Simulation summary

| Compound | Space group | System | Method | Result | expt. |
|---|---|---|---|---|---|
| CuIn4 | C2/m | at 6 GPa | PBEsol | maximum first-shell Cu–neighbour separation r_max 2.662 Å; ΔV/V0 -8.813 % | - |
| MoReS3Se | Pm | - | r2SCAN+D3(BJ) | enthalpy of formation -0.67 eV atom⁻¹ | - |
| Ge3C | P3m1 | - | PBEsol | cell volume per atom 17.2 Å³/atom | - |
| Ga2AlN3 | P3m1 | P3m1 order with 17% unlike pairs | MACE-MPA-0 (machine-learned potential) | enthalpy of formation -0.84 eV atom⁻¹ | - |
| Ti2CoNiGe2 | Pmn21 | +1.2% biaxial strain in the (001) plane | PBE | maximum first-shell Co–neighbour separation r_max 2.417 Å; εzz (z normal to the (001) plane) -1.003 % | - |
| ScBiO2Te | I4mm | - | PBE0 | theoretical band gap 1.85 eV | - |
| B2 IrAl | Pm-3m | - | PET-MAD-S 1.6 (machine-learned potential) | cell volume per atom 13.5 Å³/atom | - |
| PtPdNi2Si4 | Pm | +2.4% biaxial strain in the (001) plane | PBE | cell volume per atom 14.0 Å³/atom | - |
| VSeTe | P-6m2 | P-6m2 order with 30% unlike pairs | r²SCAN | magnetic moment per atom 0.34 μ_B/atom | - |
| Pb2TiSnO6 | Pmm2 | - | vdW-DF-cx | CBM effective mass 0.58 m_0 | - |
| galena (PbS) | Fm-3m | - | PBEsol | cell volume per atom 25.6 Å³/atom | volume = 26.06 Å³/atom (250 K, diffraction) |
| YSc4N5 | C2/m | -2% biaxial strain in the (001) plane | r²SCAN | maximum first-shell N–neighbour separation r_max 2.385 Å; εzz (z normal to the (001) plane) 1.090 % | - |
| NaBiSn2O6 | P4mm | - | PBE | theoretical density 6.702 g cm⁻³; avg. NN distance rNN 2.128 Å; a 5.820 Å; lattice parameter c 4.135 Å; avg. NN distance at the Sn site (6 neighbors) 2.075 Å | - |
| GeZr4O10 | I4/mmm | - | r2SCAN+rVV10 | theoretical band gap 0.51 eV | - |
| Ge2Si | C2/m | +1% biaxial strain in the (001) plane, other dimensions held | PET-MAD-S 1.6 (machine-learned potential) | energy relative to the unstrained structure 2.313 meV/atom; direction-averaged in-plane stress σip (positive for tension) 1.646 GPa | - |
| WVSe2Te2 | - | ultrathin sheet, +3% uniaxial strain along a shortest lattice vector | r2SCAN+rVV10 | N(E) within ~0.2 eV of EF 0.483 states/eV per atom | - |